Experimentally, CoFe (Pm-3m) has a volume of 11.66 Å³/atom (diffraction).
Task: estimate the DFT (PBE) result for CoFe (R-3m, no. 166) (started as R-3m).
Answer: V/N 11.4 Å³ per atom

Task: estimate the DFT (PBE) result for Cu<sub>3</sub>SSe<sub>2</sub> (P3m1, no. 156).
Answer: calculated bandgap 0.00 eV

Q: What does PET-OMat-S (machine-learned potential) give for MoCo<sub>2</sub> (Fd-3m, no. 227)?
A: The shear modulus (VRH average) is 125.0 GPa, the VRH Young's modulus is 310.2 GPa, the single-crystal elastic constant C11 is 363.8 GPa, the single-crystal elastic constant C12 is 117.2 GPa and the single-crystal elastic constant C44 is 126.2 GPa.

Task: estimate the PET-MAD-S 1.6 (machine-learned potential) result for InAlAsSb (R3m).
Answer: shear modulus (VRH average) 24.96 GPa, VRH Young's modulus 64.59 GPa, single-crystal elastic constant C11 91.77 GPa, single-crystal elastic constant C12 35.77 GPa, single-crystal elastic constant C13 28.89 GPa and single-crystal elastic constant C33 99.54 GPa